Computed values

crystal  symmetry  case  experiment  method  remark  result
tetragonal AgRu₂Mg₃  P4/mmm  -  -  LDA (VWN)  -  DOS within ~0.2 eV of E_F 1.013 states/eV per atom; spin polarization near the Fermi level 1.11 %; largest local spin magnetic moment μ_spin 0.428 Bohr magnetons
monoclinic NbLa₂KO₆  C2/m  +2% biaxial strain in the (001) plane, other dimensions held  -  HSE  -  calculated direct gap E_g,dir 5.320 eV; E(ε) − E(0) 8.832 meV per atom; average in-plane stress (σ_xx + σ_yy)/2 (tensile > 0) 4.212 GPa
orthorhombic WSi₃C₄  Amm2  -  -  HSE  without LO-TO splitting  maximum zone-center phonon frequency (no LO-TO splitting) 866 1/cm
rhombohedral AlHgAsSe  R3m  -  -  SevenNet-0+D3(BJ) (machine-learned potential)  -  mean atomic volume 25.5 Å^3/atom
tetragonal CdPt₃  P4/mmm  -  -  GGA-PBEsol  -  ρ_0λ averaged over transport directions 7.387 10⁻¹⁶ Ω m²; product of resistivity and electron mean free path in the ab plane 5.796 10⁻¹⁶ Ω m²; product of resistivity and electron mean free path along the c direction 16.39 10⁻¹⁶ Ω m²; Hill-averaged Poisson ratio 0.369; v_L (polycrystal) 4.068 km/s; transverse wave speed c_T in a polycrystalline solid 1.854 km/s
orthorhombic ZrTa₂N₃  Ima2  on the lattice of Ta2NbN3  -  revTPSS  -  calculated energy gap 0.00 eV
monoclinic AlIn₄Sb₂P₃  Cm  -  -  HSE03  -  electron band mass 0.07 m0
tetragonal Ga₂ZnMgSr  I4̄m2  -  -  HISS  -  calculated energy gap 0.00 eV
tetragonal Zn₂Rh₄TiGe  P4/mmm  -  -  r²SCAN  -  ρ_ab (phonon-limited, 300 K) 13.41 μΩ cm; c-axis ρ_e-ph at 300 K 10.26 μΩ cm; e-ph coupling constant 0.154; electronic mean free path ℓ at 300 K 18.70 nm
tetragonal InAuAt₄  I4̄  -  -  r²SCAN  -  directionally averaged hole effective mass (harmonic mean) 0.530 m0
InGaSSe  P3m1  -0.75% biaxial strain in the (0001) plane  -  HSE06+D3(BJ)  -  calculated direct gap E_g,dir 1.570 eV
rhombohedral In₂SnS₂Te₂  R3m  -  -  HSE  -  calculated energy gap 0.00 eV
InN  F-43m  -  InN (P63mc): volume = 15.39 Å³/atom (diffraction)  r²SCAN  -  mean atomic volume 15.7 Å^3/atom
Pd2AuAl  P4/mmm  -  -  r²SCAN  -  mean atomic volume 15.2 Å^3/atom
hexagonal V₂ScB₆  P6/mmm  -  -  GGA-PBEsol  -  enthalpy of formation -0.84 eV/atom
rhombohedral HfLi₂I₆  R3̄  -  -  r2SCAN+D3(BJ)  -  mean atomic volume 34.0 Å^3/atom